compound  symmetry  case  method  volume per atom [Å3/atom]  measured
CdIn2GeAs4  I-42m, No. 121  -  r2SCAN+rVV10  26.5  -
Ta6Au7C4  R3m, No. 160  -  DFT-r2SCAN  14.8  -
BeAl2SiO6  P-1, No. 2  -  DFT-r2SCAN  8.6  -
KGd2Ru8Si4As4  P4/mmm  -  DFT-r2SCAN  20.5  -
Be4ZrN4  C2/c  -  DFT-r2SCAN  8.7  -
ZnGaAlO4  P4122  -  DFT-r2SCAN  9.9  -
SrB2O4  P21/c, No. 14  -  DFT-HSE06  10.1  SrB2O4 (Pbcn): volume = 12.26 Å³/atom (293 K, diffraction)
LiMg4S4Cl  I4/mmm, No. 139  -  r2SCAN+rVV10  17.3  -
CdIn2SnN4  I-42m, No. 121  -  HSE06+D3  15.1  -
IrPd2Al2Pb  P4/nmm  -  DFT-r2SCAN  17.5  -
Mn2As  P4/nmm, No. 129  -  DFT-r2SCAN  15.7  volume = 14.86 Å³/atom (diffraction)
FrCu7  C2/m  -  r2SCAN+rVV10  23.2  -
La3ReO6Cl3  P63/m, No. 176  -  r2SCAN+rVV10  15.9  -
Mn2GeSi4O12  P1  -  r2SCAN+U+rVV10  11.9  -
Ni3IrO4  Pm-3m, No. 221  -  DFT-r2SCAN  9.8  -
Ca6GeAsN2  P42/mnm, No. 136  -  DFT-r2SCAN  21.6  -
PaSiSe  Immm  -  DFT-r2SCAN  24.1  -
Pt10As3Te17  Pm  no spin  DFT-r2SCAN  24.9  -
(NH4)2C2O4·H2O  P21212  -  DFT-r2SCAN  8.1  volume = 8.30 Å³/atom (diffraction)
Zn15Al  P-6m2, No. 187  -  r2SCAN+rVV10  14.4  -
CaGeN2  I-42d  -  DFT-r2SCAN  13.1  -
Ti7C5As4  R-3m, No. 166  -  DFT-r2SCAN  14.2  -
Tl2Pd3S4  Fmmm, No. 69  -  DFT-r2SCAN  22.7  -
Mg3(SO4)2(SeO4)  Pnma  -  DFT-r2SCAN  11.7  -
Na4P2Se6  C2/m, No. 12  -  r2SCAN+rVV10  25.3  -
ScZr3C3Br2  P2/c, No. 13  -  DFT-r2SCAN  17.1  -
Cd27Be6Ga2S35  P1, No. 1  -  r2SCANh  22.8  -
Ba3La5Ga12  P-6m2, No. 187  -  r2SCAN+rVV10  28.0  -
Li7NbO6  R3, No. 146  -  DFT-r2SCAN  9.1  -
BN  R3m, No. 160  -  DFT-r2SCAN  5.9  BN (F-43m): volume = 5.91 Å³/atom (diffraction)
CsPa3O2N4  P-3m1  -  DFT-r2SCAN  15.9  -
Na3MoO5  P42/ncm, No. 138  -  r2SCAN+U  15.2  -